Calculated properties

We ran HSE06+D3 on rhombohedral selenium (#148) (under an applied pressure of 6 GPa) and found that its volume is 22.1 Å³/atom. Experiment gives Se (R-3) at ambient pressure a volume of 27.51 Å³/atom (diffraction).
We ran PET-OMat-S (machine-learned potential) on tetragonal Ti2HfScSb2 (#107) and found that its volume is 20.7 Å³/atom.
When tetragonal NbAs (niobium arsenide) (#109) is calculated with PBEsol, the volume is 17.2 Å³/atom. Experimentally, NbAs (I41md) has a volume of 17.39 Å³/atom (diffraction).
We ran SCAN+rVV10 on Si3Ge (Fm-3m) and found that its volume is 15.1 Å³/atom.
We ran PBEsol on orthorhombic Zn2MgSrF8 (#65) ((001) biaxial strain, ε = +0.8%) and found that its volume is 13.2 Å³/atom.
When cubic Si (silicon) (#206) is calculated with PET-OMAD-S (machine-learned potential), the volume is 18.0 Å³/atom. As measured, it has a volume of 18.26 Å³/atom (diffraction).
We ran Stillinger-Weber (force field) on tetragonal ordered CdS0.2Se0.8 (#82) and found that its volume is 27.1 Å³/atom.
When tetragonal Ni2RuMgC (#123) is calculated with PBEsol, the volume is 11.4 Å³/atom.